Computed values

## Rh2Cr (010) [Cmcm, no. 63], d_slab = 20.5 Å
HSE06 hybrid DFT results
calculated band-gap energy: 0.00 eV

## Na3LaCl6 [R-3], (11-20) surface, 7.0 Å film
HISS results
calculated band-gap energy: 6.87 eV

## CuAgLa, thin film exposing the (110) face, thickness: approx. 8 Å, indexing: ordered cell
HISS results
calculated band-gap energy: 0.00 eV

## EuAuAs [P63/mmc], (11-20) surface, 4.4 Å film
HSE06 hybrid DFT results
remark: doubtful
calculated band-gap energy: 0.76 eV
expt.: bulk EuAuAs (P63/mmc): band gap 0 eV (metallic, no gap)